Computed values

Ga₃As₂Sb (space group P3m1) by DFT (PBE) => formation energy -0.27 eV per atom
platinum monogermanide (space group Pm3̄m) by DFT (PBE) => density of states within about 0.2 eV of the Fermi level 0.501 states/eV per atom, mean Fermi velocity 7.624 10⁵ m/s, shear modulus (Hill average) 7.72 GPa, Young's modulus (Hill average) 22.75 GPa, elastic constant C11 160.3 GPa, elastic constant C12 131.9 GPa
AgInSn (space group Cm) by PET-OMat-S (machine-learned potential) => formation energy -0.01 eV per atom
SnPSe₃ (space group P2₁/c), -3% strain along the [100] axis, no transverse cell relaxation by HSEsol => computed band gap 1.82 eV; vs lab value: unstrained SnPSe3 (P21/c): band gap = 1.73 eV (single crystal)
Sn₂Ge₂S₄TeSe₃, free-standing 2D crystal, ε_biax = -0.8% in plane by DFT-LDA (remark: doubtful) => work function 5.65 eV
LiCoPO4 (space group I-4) by rev-vdW-DF2 => volume 11.9 Å³ per atom; vs lab value: LiCoPO4 (Pnma): volume = 10.16 Å³/atom (298 K, diffraction)
BaZrAu₄Al₄ (space group P4mm), pressure: 2 GPa by optB88-vdW => density of states within about 0.2 eV of the Fermi level 0.514 states/eV per atom
CoPS4, sheet by DFT (PBEsol) => computed band gap 0.76 eV
Ti₂MoVSi₄ (space group Pmm2), -3% biaxial strain parallel to (010) by DFT (PBE) => longest distance from Ti to its first shell of neighbours 2.850 Å, strain normal to the (010) plane 2.024 %
HfTiV₂O₈ (space group Pm), -1% biaxial strain parallel to (001) by DFT (PBEsol) => volume 16.5 Å³ per atom
Ca₂LaGeP (space group P4mm) by WC => density of states within about 0.2 eV of the Fermi level 0.325 states/eV per atom
HfTaSe₄, free-standing 2D crystal, uniaxially strained in-plane by +2%, normal to a shortest lattice vector by DFT (PBE) => density of states within about 0.2 eV of the Fermi level 0.379 states/eV per atom, energy relative to the unstrained cell 3.357 meV/atom, uniaxial stress, positive in tension 1.411 N/m
Mg3ZnS4 (space group C2/m), +2.4% biaxial strain in the (010) plane by HSE06@PBE => computed smallest direct gap 2.840 eV
CuMnP (space group P4/nmm), under uniaxial strain of +2.4% in the [100] direction by WC => density of states within about 0.2 eV of the Fermi level 0.258 states/eV per atom, largest spin moment on one atom 3.117 μB
Ba₂SnTiO₆ (space group P4/mmm), +1.6% biaxial strain parallel to (001) by DFT (PBE) => lattice constant a 5.896 Å, lattice constant c 4.082 Å, density 6.287 g/cm³, mean distance to the nearest neighbour 2.209 Å, shortest distance from Sn to its first shell of neighbours 2.041 Å, longest distance from Sn to its first shell of neighbours 2.143 Å
PtS (space group P42/mmc), +1.5% biaxial strain in the (100) plane by GFN1-xTB (tight binding) => lowest optical phonon at the zone centre (negative if imaginary) 74.28 cm⁻¹